Calculations on rock-salt RbBr (space group Fm-3m) (+2% biaxial strain in the (001) plane, other dimensions held) with PBEsol (remark: without LO-TO splitting) yield a top zone-centre optical mode of 87 cm-1. In experiments on RbBr (Fm-3m), the highest zone-centre phonon is 88 cm⁻¹ (film, far-infrared transmission).
With PET-OMAD-S (machine-learned potential), we obtain for NbO5Ta (space group No. 6) (+2.4% biaxial strain in the (001) plane) (remark: without LO-TO splitting) a top zone-centre optical mode of 796 cm-1.
Calculations on chalcopyrite copper gallium diselenide (at 3 GPa) with r2SCAN (remark: without LO-TO splitting) yield a top zone-centre optical mode of 260 cm-1. Experiment gives CuGaSe2 (chalcopyrite, I-42d) at ambient pressure a highest zone-centre phonon of 273 cm⁻¹ (single crystal, E mode, Raman).
With PBEsol, we obtain for Cd4Se3Te (space group P3m1) (-3% uniaxial strain along [0001]) (remark: without LO-TO splitting) a top zone-centre optical mode of 195 cm-1.
Calculations on CSi3 (space group No. 166) with GFN1-xTB (tight binding) (remark: without LO-TO splitting) yield a top zone-centre optical mode of 637 cm-1.
Calculations on tetragonal molybdenum digermanide (-0.5% biaxial strain in the (001) plane) with PBE (remark: without LO-TO splitting) yield a top zone-centre optical mode of 258 cm-1.
With MACE-MPA-0 (machine-learned potential), we obtain for RhY2Zn (space group No. 123) (+3% biaxial strain in the (001) plane) (remark: without LO-TO splitting) a top zone-centre optical mode of 159 cm-1.
Calculations on In3GaAsBi3 (space group Pmm2) with PET-OMat-S (machine-learned potential) (remark: without LO-TO splitting) yield a top zone-centre optical mode of 181 cm-1.